Simulation summary

In the lab, K2SnO6H6 (R-3) shows a volume of 10.55 Å³/atom (diffraction). At the hybrid DFT (HSE06) level, K2SnO6H6 (No. 148) shows a volume of 11 Å³ per atom.